Calculated properties

Formula	Symmetry	System	experiment	Method	Volume [Å³ per atom]
orthorhombic TlIn4IBr4	No. 44	-	-	r2SCAN	37.8
monoclinic La6Sb3Se2S	No. 12	uniaxial strain ε = +1.5% along [010]	-	r2SCAN	32.0
rhombohedral Mg2LaBiO6	No. 148	-	-	r2SCAN+rVV10	13.6
KSnH	Ama2	-3% biaxial strain in the (001) plane	-	PBEsol	25.9
tetragonal ordered In0.4Ga0.6Sb	No. 119	-	-	PBEsol	30.9
tetragonal SrPdAuAg	No. 119	-	-	PBEsol	19.7
trigonal LaYCu2O4	No. 164	-	-	r2SCAN	16.7
Ga5PAsSb3	R3m	-	-	AM05	25.8
Ruddlesden-Popper barium orthostannate	-	uniaxial strain ε = +1% along [001]	unstrained Ba2SnO4 (I4/mmm): volume 16.17 Å³/atom (diffraction)	PBEsol	16.4
gamma-molybdenum monocarbide	No. 187	-1% (0001) biaxial strain	-	PET-OMAD-S (machine-learned potential)	10.0
orthorhombic Ti3Ir2AgGaAl2	No. 38	-	-	HSE06	15.3
rhombohedral LiLuS2	No. 166	-	-	r2SCAN	19.3
cubic Ag3NbSe4	No. 215	-	-	optB88-vdW	30.5
NiAs-type IrSn	No. 194	-	volume 19.05 Å³/atom (diffraction)	GAM	20.3
Ga3Al2As4Sb	R3m	-	-	PET-OMat-S+D3(BJ) (machine-learned potential)	24.1
tetragonal ordered Mg0.5Cd0.25Zn0.25O	No. 111	-	-	SevenNet-0 (machine-learned potential)	13.5
cubic ZrPtNi4	No. 216	2.5 GPa	-	PBEsol	12.4
orthorhombic NbWMoC3	No. 38	-	-	LAK	11.0
CdHgZnTe3	Imm2	-	-	WC	32.0
triclinic CsVOBrCl3	No. 1	+1% (100) biaxial strain	-	LDA	25.0
tetragonal Li2TlAlSe4	No. 82	-2% (001) biaxial strain	-	PBEsol+D3(BJ)	23.5
cubic ZrRhAs	No. 216	-	-	mBEEF	18.3
rhombohedral magnesium cyanamide (MgCN2)	No. 166	-0.5% (11-20) biaxial strain	-	SevenNet-0 (machine-learned potential)	11.1
TaW2	Fd-3m	-	-	SOGGA	17.0